Q: What does mBJ give for ordered Sc0.25Ga0.5Al0.25N (space group Pm)?
A: The CBM effective mass is 0.29 m0.

Task: estimate the PBEsol result for BaSrRu2O6 (space group Imm2).
Answer: electronic density of states near the Fermi level (within about 0.4 eV) 0.559 states/eV per atom, spin polarization P close to the Fermi level -10.34 % and maximum local spin moment 0.870 Bohr magnetons

Task: estimate the GW (G₀W₀@PBE) result for NbNO (space group I41md) (+2% uniaxial strain along [110]).
Answer: calculated Eg (direct) 2.157 eV
Experiment gives NbNO (P21/c) a band gap of 2.1 eV (film).

Q: What does PBE give for ordered Sn0.5Ge0.5 (space group F222)?
A: The atomic volume is 23.9 Å³ per atom.

Q: What does PBEsol give for NaBaZrBiO6 (space group F-43m) (+1% biaxial strain parallel to (001), zero out-of-plane strain)?
A: The ΔE vs. the undeformed cell is 2.820 meV/atom and the ⟨σ∥⟩ (tension positive) is 3.448 GPa.

Q: What does GW (G₀W₀@PBE) give for orthorhombic silicon disulfide (space group Ibam)?
A: The calculated Eg (direct) is 5.008 eV.

Q: What does PBEsol give for ordered Mg0.75Zn0.25Se (space group Cmmm) (remark: doubtful)?
A: The orientationally averaged electronic relative permittivity εr,∞ is 8.116 and the n_avg (long-wavelength limit, mean over directions) is 2.849.

Q: What does LDA give for Zn2SiGeAs4 (space group Pc)?
A: The calculated Eg is 0.64 eV.